[DFT-r2SCAN] enargite-type Cu3PS4: average volume per atom = 17.1 Å³/atom [experimental value: volume 17.52 Å³/atom (diffraction)]
[r2SCAN+rVV10] Cs2In6Ge3Te14 in P-3m1: average volume per atom = 37.7 Å³/atom [experimental value: volume 37.08 Å³/atom (293 K, diffraction)]
[DFT-r2SCAN] BCa2HN2 in P21/m, no. 11: average volume per atom = 13.0 Å³/atom [experimental value: BCa2HN2 (Pnma): volume 14.04 Å³/atom (diffraction)]
[DFT-PBEsol] Tm4GaTe3 in P2/c: average volume per atom = 26.4 Å³/atom